Calculated properties

Task: estimate the PBEsol result for a sheet of hafnium zirconium selenide (HfZrSe4) (uniaxially strained by +3% along a shortest lattice vector).
Answer: resulting in-plane strain in the transverse direction -0.607 %

Task: estimate the PET-MAD-S 1.6 (machine-learned potential) result for MgSiO3 (C2/m) (+3% biaxial strain in the (001) plane).
Answer: total energy per atom referenced to zero strain 15.97 meV per atom and mean in-plane stress (negative in compression) 7.982 GPa

Task: estimate the PBEsol result for PtAg3 intermetallic (Pm-3m) (ε_biax = +1.5% in the (001) plane) (remark: without LO-TO splitting).
Answer: highest optical phonon frequency at Γ 188 cm⁻¹

Task: estimate the LDA result for a sheet of thallous bromide (TlBr) (+3.2% equibiaxial in-plane strain) (remark: without LO-TO splitting).
Answer: highest optical phonon frequency at Γ 125 cm⁻¹

Q: What does PBEsol give for Si2GeO6 (C222) (ε_biax = -2% in the (100) plane) (remark: doubtful)?
A: The orientationally averaged effective hole mass (harmonic average) is 2.735 mₑ.

Task: estimate the PBE+U result for HgNi2As2O8 (Fddd).
Answer: E_form -1.3 eV/atom

Q: What does LDA give for Hf2SiGe (Pmmm)?
A: The volume per atom is 17 Å3/atom.

Q: What does GFN1-xTB (tight binding) give for B2PN (P-4m2) (ε_biax = -0.8% in the (001) plane) (remark: without LO-TO splitting)?
A: The highest optical phonon frequency at Γ is 912 cm⁻¹.

Q: What does PBEsol+D3 give for wurtzite aluminium nitride (+0.8% [0001] uniaxial strain)?
A: The orientationally averaged effective hole mass (harmonic average) is 0.651 mₑ, the total energy per atom referenced to zero strain is 0.679 meV per atom and the uniaxial stress σ (positive in tension) is 2.589 GPa.

In experiments on NaBiO3 (R-3) at ambient pressure, the volume is 14.30 Å³/atom (diffraction).
Task: estimate the PBE result for ilmenite-type sodium bismuthate(V) (external pressure of 1.5 GPa).
Answer: volume per atom 15 Å3/atom

Q: What does LDA give for CdZn3SSe3 (R3m) (+2% strain along [1-100], no Poisson relaxation)?
A: The electron effective mass is 0.09 mₑ.

Task: estimate the LDA result for barium tin nitride (BaSnN3) (Pm-3m) (external pressure of 1.5 GPa).
Answer: density of states N(E) averaged over approximately E_F ± 0.2 eV 1.038 states/eV per atom

Q: What does PBEsol give for lead hafnium tin oxide (Pb2HfSnO6) (Pmm2) (+1.6% [100] uniaxial strain)?
A: The volume per atom is 14 Å3/atom.

Task: estimate the SevenNet-0+D3(BJ) (machine-learned potential) result for BiSbS2I2 (Pmn21) (+1.5% [100] uniaxial strain).
Answer: volume per atom 30 Å3/atom

Task: estimate the vdW-DF-C09 result for barium aluminum zirconium oxide (BaAl2ZrO6) (P4/mmm).
Answer: E_form -3.2 eV/atom

Task: estimate the PBE result for strontium aluminum zirconium oxide (SrAl2ZrO6) (P4/mmm).
Answer: E_form -2.9 eV/atom

Task: estimate the r2SCAN result for lutetium yttrium aluminum oxide (LuYAl2O6) (Imm2).
Answer: electron effective mass 0.80 mₑ

Q: What does AM05 give for InAlPAs (R3m)?
A: The computed VBM–CBM gap is 0.8 eV.

Task: estimate the AM05 result for TiMo intermetallic (R-3m).
Answer: volume per atom 16 Å3/atom

Q: What does PBEsol give for lutetium cobalt boride (LuCo3B2) (P6/mmm) (remark: without LO-TO splitting)?
A: The highest optical phonon frequency at Γ is 643 cm⁻¹.

When SrNi2P4 (Fddd) is measured, a = 5.193, b = 9.56, c = 18.958 Å (90 K, on the paper's own axes).
Q: What does PBE give for strontium nickel phosphide (SrNi2P4) (Fddd)?
A: The cell length a is 5.210 Å, the unit-cell parameter b is 9.592 Å and the c-axis length is 19.00 Å.

Q: What does SevenNet-l3i5 (machine-learned potential) give for MgCdS2 (P3m1)?
A: The volume per atom is 25 Å3/atom.

In the lab, unstrained Te (crystalline tellurium (helical chains), P3121) shows a highest zone-centre phonon of 144 cm⁻¹ (Raman spectroscopy).
Q: What does PBEsol give for trigonal tellurium (P3121) ((0001) plane strained biaxially by +2%, remaining dimensions unchanged) (remark: without LO-TO splitting)?
A: The highest optical phonon frequency at Γ is 126 cm⁻¹.

Task: estimate the r2SCAN result for GePN3 (Amm2) (using the SnPN3 cell parameters) (remark: without LO-TO splitting).
Answer: highest optical phonon frequency at Γ 903 cm⁻¹